DFT results

Within DFT-r2SCAN, Ge2Hf2Nb in P4/mbm is found to have a theoretical energy band gap of 0.0 eV.
anti-Ruddlesden-Popper Ba4Bi2O was studied in DFT-HSE06, where its theoretical energy band gap equals 1.1 eV.
Within DFT-r2SCAN, Al3La2Si in Pmm2 is found to have a theoretical energy band gap of 0.0 eV.
Within DD-r²SCANH with spin-orbit coupling, GePbS2 in Pmc21 is found to have a theoretical energy band gap of 1.2 eV.
B2Ir3 in Fdd2 was studied in DFT-r2SCAN, where its theoretical energy band gap equals 0.0 eV.
AgGa5Se8 in P-42m was studied in r²SCAN+rVV10, where its theoretical energy band gap equals 0.9 eV.
Within DFT-r2SCAN, Tm2V3Ge4 in Pnma (remark: 4f levels left out) is found to have a theoretical energy band gap of 0.0 eV.
Cd3STe2 in P3m1 was studied in DD-r²SCANH with spin-orbit coupling, where its theoretical energy band gap equals 1.0 eV.
Within GW (G0W0 from r²SCAN), silver tetrathiophosphate in Pmn21 (start: r²SCAN) is found to have a theoretical energy band gap of 2.4 eV. As measured, Ag3PS4 (Pmn21) has a band gap of 2.43 eV (powder, diffuse reflectance).
Within DFT-HSE06, α-bismuth(III) telluride is found to have a theoretical energy band gap of 0.9 eV. Experiment gives it a band gap of 0.15 eV (rhombohedral tetradymite, spectroscopy).
LiMoO6P in Pna21 was studied in DFT-HSE06, where its theoretical energy band gap equals 4.1 eV.
SiB3 in Imma was studied in DFT-HSE06, where its theoretical energy band gap equals 2.1 eV. Experimentally, SiB3 (Imma) has a band gap of 2.0 eV (diffuse reflectance).